Calculated properties

Q: What does HSEsol give for tetragonal Li$_{4}$GeSe$_{4}$ (space group I-42m, no. 121)?
A: The volume is 22.9 Å³/atom.

Q: What does r²SCAN give for tetragonal BaCo$_{4}$S$_{4}$ (space group I4/m, no. 87)?
A: The volume is 17.1 Å³/atom.

Task: estimate the r²SCAN result for orthorhombic Cr$_{2}$Se$_{2}$Br (space group Pnma, no. 62).
Answer: volume 22.3 Å³/atom

Q: What does r²SCAN give for monoclinic Rb$_{8}$Fe$_{2}$O$_{7}$ (space group P2$_{1}$/c, no. 14)?
A: The volume is 21.5 Å³/atom.

Q: What does r²SCAN+rVV10 give for monoclinic Hg$_{4}$B$_{6}$O$_{11}$ (space group Cm, no. 8)?
A: The volume is 12.3 Å³/atom.

Task: estimate the r²SCAN result for hexagonal Ir$_{2}$HfSi (space group P6$_{3}$/mmc, no. 194).
Answer: volume 15.9 Å³/atom

Q: What does r²SCAN+U+rVV10 give for orthorhombic FeOCl·2H$_{2}$O (space group Pmmn, no. 59)?
A: The volume is 10.2 Å³/atom.

Task: estimate the r²SCAN+D4 result for C2SbH7 (space group Pmn21).
Answer: volume 12.6 Å³/atom

Task: estimate the GGA-PBE result for Ni8As (space group I4/mmm) (no spin).
Answer: volume 11.1 Å³/atom

Q: What does r²SCAN+U give for monoclinic MnVO$_{4}$ (space group Cm, no. 8)?
A: The volume is 10.5 Å³/atom.

Q: What does HSE06+D3 give for ZrS2 (space group P-3m1)?
A: The volume is 21.4 Å³/atom.

Q: What does HSE give for RbBaAlF6 (space group P3m1)?
A: The volume is 14.5 Å³/atom.

Task: estimate the r²SCAN result for hexagonal TmMn$_{6}$Sn$_{6}$ (space group P6/mmm, no. 191).
Answer: volume 19.1 Å³/atom

Q: What does r²SCAN+U give for rhombohedral CoMn$_{2}$Fe$_{3}$O$_{8}$ (space group R-3m, no. 166)?
A: The volume is 11.0 Å³/atom.

Task: estimate the r²SCAN+U result for cubic FeO$_{3}$ (space group Pm-3m, no. 221).
Answer: volume 12.5 Å³/atom

Q: What does r²SCAN+rVV10 give for WO2Cl2 (space group Pnma)?
A: The volume is 20.6 Å³/atom.

Q: What does r²SCAN give for tetragonal RbBeAs (space group P4/nmm, no. 129)?
A: The volume is 23.6 Å³/atom.

Task: estimate the r²SCAN+rVV10 result for monoclinic Pb$_{2}$Cu(BO$_{3}$)$_{2}$ (space group C2/m, no. 12).
Answer: volume 12.3 Å³/atom

Q: What does HSEsol give for orthorhombic RbPS$_{3}$ (space group P2$_{1}$2$_{1}$2$_{1}$, no. 19)?
A: The volume is 28.4 Å³/atom.

Q: What does r²SCAN give for NaVO3 (space group C2/c)?
A: The volume is 11.7 Å³/atom.
Measurements on NaVO3 (Cc) find a volume of 13.74 Å³/atom (diffraction).

Q: What does r²SCAN give for trigonal KCdP$_{7}$ (space group P321, no. 150)?
A: The volume is 27.5 Å³/atom.

Task: estimate the r²SCAN result for Rb2Ni5Se5 (space group Pmmm).
Answer: volume 21.1 Å³/atom

Task: estimate the GGA-PBE result for orthorhombic SrCu$_{2}$SiSe$_{4}$ (space group Ama2, no. 40).
Answer: volume 26.2 Å³/atom

Task: estimate the r²SCAN result for rhombohedral Mn$_{3}$O(CN$_{2}$)$_{2}$ (space group R3m, no. 160).
Answer: volume 11.6 Å³/atom

Q: What does r²SCAN give for cubic LiCa$_{2}$Pt (space group Fm-3m, no. 225)?
A: The volume is 22.9 Å³/atom.

Task: estimate the r²SCAN result for hexagonal Co$_{8}$Ni$_{3}$Cu$_{3}$ (space group P-6m2, no. 187).
Answer: volume 10.8 Å³/atom

Task: estimate the r²SCAN result for orthorhombic Re$_{3}$B (space group Pnma, no. 62).
Answer: volume 12.4 Å³/atom
Experiment gives Re3B (Cmcm) a volume of 12.21 Å³/atom (diffraction).

Task: estimate the r²SCAN+rVV10 result for AgNiCl4 (space group P2/m).
Answer: volume 21.4 Å³/atom

Q: What does r²SCAN+rVV10 give for hexagonal LiCaAs (space group P-62m, no. 189)?
A: The volume is 20.6 Å³/atom.

Q: What does HSE give for monoclinic La$_{2}$CoCrO$_{6}$ (space group P2$_{1}$/c, no. 14)?
A: The volume is 11.3 Å³/atom.

Q: What does GGA-PBE give for hexagonal ScCo$_{3}$Si$_{2}$ (space group P6/mmm, no. 191)?
A: The volume is 12.9 Å³/atom.

Q: What does GGA-PBE give for orthorhombic SrRuO$_{3}$?
A: The volume is 12.4 Å³/atom.
As measured, it has a volume of 12.08 Å³/atom (diffraction).